We ran LDA on C6H8N8O8 in C2/m (at 3 GPa) and found that its calculated bandgap is 0.92 eV.

We ran rVV10 on monoclinic Au<sub>4</sub>Ag<sub>2</sub>In<sub>3</sub> in C2/m and found that its density of states within about 0.2 eV of the Fermi energy is 0.293 states/eV per atom.

When tetragonal Ti<sub>5</sub>Te<sub>4</sub> in I4/m (+0.8% biaxial strain parallel to (100)) is calculated with PET-OMat-S (machine-learned potential), the volume per atom is 22.0 Å³/atom. In the lab, unstrained Ti5Te4 (I4/m) shows a volume of 21.65 Å³/atom (diffraction).

We ran OFR2 on tetragonal MnNi<sub>3</sub>Al<sub>2</sub> in P4/mmm (remark: doubtful: it includes the strain energy of another functional's geometry) and found that its ΔH<sub>f</sub> is -0.48 eV per atom.

We ran r²SCAN on trigonal Sn<sub>2</sub>TiS<sub>2</sub>Se<sub>4</sub> in P3m1 (remark: doubtful: it includes the strain energy of another functional's geometry) and found that its ΔH<sub>f</sub> is -0.72 eV per atom.

We ran GGA-PBEsol on orthorhombic TaNbRu<sub>2</sub>Cu<sub>4</sub> in Pmm2 (under uniaxial strain of -1% in the [001] direction) and found that its calculated bandgap is 0.00 eV.

When CrBrI2 in Ama2 is calculated with rev-vdW-DF2+U (remark: not the ground state), the largest local spin magnetic moment μ<sub>spin</sub> is 3.266 μ_B.

We ran SevenNet-l3i5 (machine-learned potential) on Au2CdZn in P4/mmm (remark: doubtful: it relaxed to a cell whose proportions differ from the given one's by over 8%) and found that its ΔH<sub>f</sub> is -0.21 eV per atom.